* MgPd6Au (space group P4/mmm), +4.5% biaxial strain in the (110) plane: DFT-PBEsol theoretical band gap 0.0 eV
* rhombohedral ScAlO3 (space group R32), under biaxial strain of -0.75% in the (10-10) plane: DFT-HSE06 (remark: doubtful: the step to a band edge, which was taken from another method's bands, may not hold here) theoretical band gap 6.3 eV
* cubic TiNF (space group F-43m): DFT-HSE06 theoretical band gap 3.0 eV
* trigonal HgCd2S2Se (space group P3m1), +4.5% shear, axes [0001] and [11-20]: PBEsol0 theoretical band gap 1.5 eV
* Hf3Al3C5 (space group P63/mmc), +2% biaxial strain in the (10-10) plane: DFT-PBE theoretical band gap 0.0 eV
* hexagonal Si3P4 (space group P63/m): DFT (LDA) theoretical band gap 0.0 eV
* trigonal ordered Mg0.25Zn0.75O (space group P3m1), uniaxially strained by +2% along [0001]: r2SCAN+D4 theoretical band gap 1.6 eV [measured: Mg0.25Zn0.75O (alloy, P63mc): band gap = 3.83 eV (film, optical absorption)]
* orthorhombic CuBiSCl2 (space group Cmcm): DFT (LDA) theoretical band gap 0.5 eV [measured: optical gap = 1.25 eV (at an unstated temperature, by diffuse reflectance, on a polycrystalline sample)]
* orthorhombic Sc2PbSnO6 (space group Pmm2): PBE0 theoretical band gap 2.7 eV
* hexagonal La2O3 (space group P-3m1): GW (G0W0 from PBE) theoretical band gap 5.5 eV [measured: band gap = 5.5 eV (optical edge)]
* monoclinic AlB2N3 (space group Cm): GW (G0W0 from PBE) theoretical band gap 4.6 eV
* h-BN (space group P63/mmc): B3LYP theoretical band gap 5.2 eV [measured: band gap = 6.4 eV (hexagonal, approximate)]